Calculated properties

sodium bromide in Pm-3m by PW91 -> volume 25.3 Å³ per atom [measured: NaBr (Fm-3m): volume = 26.64 Å³/atom (diffraction)]
fcc palladium by r²SCAN -> density of states within about 0.2 eV of the Fermi level 2.073 states/eV per atom, mean Fermi velocity 2.919 10⁵ m/s, shear modulus (Hill average) 42.75 GPa, Young's modulus (Hill average) 119.2 GPa, Poisson's ratio (Hill average) 0.394, longitudinal speed of sound in a polycrystal 4.554 km/s [measured: shear modulus = 44.1 GPa (polycrystal, 293 K), Young's modulus = 112 GPa (fcc, 298 K), Poisson's ratio = 0.39 (296 K, annealed), longitudinal speed of sound = 4.599 km/s (298 K, quasi-isotropic)]
Fe2Co3Ni3 in P4mm by EAM (force field) -> shear modulus (Hill average) 60.44 GPa, Young's modulus (Hill average) 161.1 GPa, elastic constant C11 194.0 GPa, elastic constant C12 143.7 GPa, elastic constant C13 143.6 GPa, elastic constant C33 193.0 GPa
4H-carborundum, +1% biaxial strain parallel to (10-10) by SCAN -> volume 10.5 Å³ per atom [measured: unstrained SiC (51-layer polytype, R3m): volume = 10.34 Å³/atom (diffraction)]